DFT results

crystal; space group; case; measured; method; remark; result
rock-salt sodium bromide; -; at 1.5 GPa; NaBr (Fm-3m) at ambient pressure: volume 26.64 Å³/atom (diffraction); LDA; -; V/N 23.1 Å^3/atom
B2 rhodium aluminide; Pm-3m; -; -; MACE-MPA-0 (machine-learned potential); without LO-TO splitting; highest Γ-point phonon frequency 262 1/cm
bismuth niobate (BiNbO₄); C2/c; -; -; LDA; -; conduction-band effective mass 1.07 m_0
potassium molybdenum chloride KMoCl₆; R-3; -; -; v2-sregTM; -; "DOS within ~0.2 eV of EF 0.654 states/eV per atom; spin polarization around the Fermi energy 99.99 %; maximum site-projected spin moment 0.881 μB"
Ba-Ag-Zn compound BaAgZn₂; R3m; -; -; r²SCAN; -; "in-plane ρλ product 11.83 10⁻¹⁶ Ω m²; out-of-plane (c-axis) ρλ product 39.48 10⁻¹⁶ Ω m²"
ordered CdIn₀.₅Ga₁.₅O₄; R-3m; -; -; r²SCAN; -; V/N 12.0 Å^3/atom
PtMo₃GeSi₃; P4mm; -; -; PET-MAD-S 1.6 (machine-learned potential); -; lowest optical-branch frequency at the BZ center (negative for an imaginary mode) 46.74 1/cm
AlLaPAs; Cm; -; -; HSE06; -; "volumetric mass density 4.326 g cm⁻³; mean nearest-neighbor separation 2.491 Å; lattice parameter a 14.40 Å; cell parameter along the b axis 4.143 Å; unit-cell edge length c 7.139 Å; conventional-cell β 101.5 degrees"
titanium gallium arsenide TiGaAs; P4/nmm; -; -; PET-OMat-S (machine-learned potential); -; V/N 17.2 Å^3/atom
magnesium lanthanum bismuth oxide Mg₂LaBiO₆; R-3; -; -; LDA; -; calculated Eg^dir 2.361 eV
Zn₂OCl₂; P-3m1; -; -; HSE06+D3; -; "volumetric mass density 4.469 g cm⁻³; mean nearest-neighbor separation 2.303 Å; lattice parameter a 3.313 Å; unit-cell edge length c 8.510 Å; ⟨dNN⟩ (O site, 6-fold coordination) 2.244 Å"
platinum selenide Pt₃Se₂; R32; -; -; LAK; doubtful: it includes the strain energy of another functional's geometry; heat of formation -0.11 eV atom⁻¹
magnesium lead tin selenide Mg₂PbSnSe₄; Pmm2; -; -; MACE-MPA-0 (machine-learned potential); -; lowest optical-branch frequency at the BZ center (negative for an imaginary mode) -65.42 1/cm
Mn-Fe-Ni compound Mn₂FeNi; Pmm2; -; -; SG4; -; V/N 10.2 Å^3/atom
Ta-Mn-Rh compound TaMn₄Rh; F-43m; -; -; PET-OMat-S (machine-learned potential); -; bulk modulus B 233 GPa
GaClBrI; P2₁/m; -; -; rVV10; -; lowest optical-branch frequency at the BZ center (negative for an imaginary mode) 17.20 1/cm